Computed values

We ran r2SCAN meta-GGA on CoRuSe4 (P21/c) and found that its compression modulus is 111 GPa.
We ran r2SCAN+rVV10 on tetragonal Cd1 Ge1 Rb2 Te4 (I-42m) and found that its E_form is -0.7 eV/atom.
When tetragonal La1 N5 Zr4 (I4/m) is calculated with r2SCAN meta-GGA, the shear modulus G is 129 GPa and the Young's modulus E is 324 GPa.
We ran r2SCAN meta-GGA on tetragonal Be2 Mo2 Ta1 (P4/mbm) (wavelength: 633, thickness: 10) and found that its smallest principal plasma frequency ħω_p is 3.19 eV, its plasma frequency anisotropy ω_p,mid/ω_p,max along the principal axes is 0.57, its reflectivity at 633 nm is 51 %, its plasmonic quality factor −ε_1/ε_2 at 633 nm is 0.00, its perceptual lightness L* is 77 and its a* is 0.00.
When rhombohedral Al3 Hf2 Ni1 (R-3m) is calculated with r2SCAN meta-GGA, the maximum magnetic moment on an individual atom is 0.39 Bohr magnetons, the μ_0M is 0.00 T, the magnitude of the spin polarisation of the Fermi-level density of states is 0.00 % and the ferromagnetic stabilization energy relative to the lowest competing magnetic order is -12 meV per magnetic atom.
We ran r2SCAN meta-GGA on triclinic La2 Mg1 O12 Sr2 Ti3 (P1) and found that its magnetic moment is 0.0 μ_B/atom.
When monoclinic Cd1 Cu2 Ge1 S3 Se1 (Cm) (temperature: 300) is calculated with HSE06 hybrid DFT, the largest eigenvalue of the κ_l tensor at 300 K (HSE06 + BTE) is 4.92 W/(m·K), the Tr(κ_L)/3 of the isotope-pure crystal at 300 K from the phonon Boltzmann equation with HSE06 is 4.45 W/(m·K), the four-phonon scattering fraction for heat-carrying phonons at 300 K (BTE, HSE06) is 15.2 %, the phonon mean-free-path at a normalised accumulated thermal conductivity of 0.5 at 300 K (Peierls–Boltzmann equation, HSE06) is 130.6 nm, the κ_lat (a axis, 300 K, HSE06 BTE) is 4.92 W/(m·K) and the lattice thermal conductivity along the b axis at 300 K from the Boltzmann transport equation with HSE06 is 4.60 W/(m·K).
We ran Boltzmann equation in r2SCAN on SrTa2O6 (Pnma) and found that its wave-like tunneling fraction of the lattice thermal conductivity at 300 K from the Boltzmann transport equation with r2SCAN is 10.83 % and its mean fractional phonon linewidth at T = 300 K from r²SCAN Boltzmann transport calculations is 2.01 %.
When tetragonal Mg1 Pd1 Zn2 (I4/mmm) is calculated with r2SCAN+rVV10, the compression modulus is 111 GPa.
Measurements on Ge3 Ru2 (Pbcn) find a band gap of 0.52 eV (orthorhombic, resistivity vs temperature) and a density of 9.23 g/cm³ (orthorhombic). We ran HSE06 hybrid DFT on orthorhombic Ge3 Ru2 (Pbcn) and found that its computed minimum direct band gap is 0.86 eV, its crystallographic density D_x is 9.34 g/cm³ and its energy relative to competing phases is -89 meV per atom.
Experimentally, MoO3 (orthorhombic alpha-MoO3, Pnma) has a smallest direct gap of 3.2 eV (nanostructure, diffuse reflectance spectroscopy). We ran HSE06 hybrid DFT on alpha-MoO3 and found that its computed minimum direct band gap is 4.27 eV.
We ran phonons at Γ and the response to a field (r2SCAN) on rhombohedral ordered AlAs0.5P0.5 (R3m) and found that its static relative permittivity supplied to AMSET is 9.9 and its effective PO phonon energy ħω_PO is 55 meV.
When β-InSe is calculated with AMSET without the carriers' screening of phonons (r2SCAN's bands fitted to HSE06's, with spin-orbit coupling), the fraction of electron scattering due to polar phonons in the pure crystal at 600 K is 96 %, the best-to-worst-axis S²σ ratio at 600 K from AMSET, at the electron concentration that maximizes the best-axis S²σ is 1.3, the n-type PF_max at 600 K (AMSET, best axis) is 6.4 μW/(cm K²), the σ (AMSET, n_e = 10¹⁹ cm⁻³, T = 600 K) is 251 S/cm and the AMSET carrier mobility at an n-type doping level of 10¹⁹ cm⁻³ and T = 600 K is 157 cm² V⁻¹ s⁻¹.
We ran isotropic Eliashberg theory in r2SCAN on tetragonal Pd1 Zn1 Zr6 (I4/mmm) and found that its superconducting critical temperature T_c from the isotropic Eliashberg equations is 0.8 K.
When rhombohedral Li2 Mg15 Sr2(12-32) surface (R-3m) is calculated with r2SCAN meta-GGA, the surface energy is 0.7 J m-2.
When trigonal Al1 Se3 Si1 (P-31m) is calculated with r2SCAN+rVV10, the crystallographic density D_x is 4.25 g/cm³, the energy relative to competing phases is 1 meV per atom and the E_coh is 4.06 eV/atom.
When cubic Ag4 Li4 Mg1 Pd6 Si16(211) surface (F-43m) is calculated with r2SCAN meta-GGA, the surface energy is 1.0 J m-2.
When Zn2ZrO4 (C2/m) is calculated with r2SCAN meta-GGA, the r2SCAN Boltzmann-transport lattice thermal conductivity κ_l along the best-conducting direction at 300 K is 13.58 W/(m·K).
When Mg2Ni2Sn (P-3m1) is calculated with r2SCAN+rVV10, the V/N is 17 A^3/atom.
We ran HSE06+D3 on monoclinic O8 Se2 Sn1 (C2/c) (temperature: 300) and found that its largest eigenvalue of the κ_l tensor at 300 K (HSE06 + BTE) is 3.67 W/(m·K), its Tr(κ_L)/3 of the isotope-pure crystal at 300 K from the phonon Boltzmann equation with HSE06 is 1.82 W/(m·K), its four-phonon scattering fraction for heat-carrying phonons at 300 K (BTE, HSE06) is 22.0 %, its phonon mean-free-path at a normalised accumulated thermal conductivity of 0.5 at 300 K (Peierls–Boltzmann equation, HSE06) is 15.7 nm, its κ_lat (a axis, 300 K, HSE06 BTE) is 2.03 W/(m·K) and its lattice thermal conductivity along the b axis at 300 K from the Boltzmann transport equation with HSE06 is 1.08 W/(m·K).
We ran r2SCAN meta-GGA on orthorhombic Ge1 Si2 Ti5(100) surface (Cmcm) and found that its surface energy is 2.3 J m-2.
We ran the Bethe-Salpeter equation for an X-ray absorption spectrum (on r2SCAN's bands) on triclinic Ho4 O12 Zr3 (P-1) (element: O, site: O2) (remark: at one of O's 6 sites) and found that its BSE absorption cross-section at the first O K-edge peak is 1.96 Mb.
When tetragonal Cu9 Ga2 Y1 (I4_1/amd) is calculated with r2SCAN meta-GGA, the minimum over directions of the r2SCAN phonon-limited resistivity ρ at 300 K is 29.03 μΩ cm.
We ran Boltzmann equation in r2SCAN on tetragonal O6 Sb2 Zn1 (P4_2/mnm) and found that its wave-like tunneling fraction of the lattice thermal conductivity at 300 K from the Boltzmann transport equation with r2SCAN is 1.85 %, its max/min LTC anisotropy at 300 K (DFT-r2SCAN + BTE) is 1.05, its smallest principal value of the lattice thermal conductivity tensor at 300 K from the Boltzmann transport equation with r²SCAN is 18.99 W/(m·K), its mean phonon Γ/ω (r2SCAN, 300 K) is 1.0 % and its mean phonon thermal conductivity at 300 K calculated with the r2SCAN functional is 19.28 W/(m·K).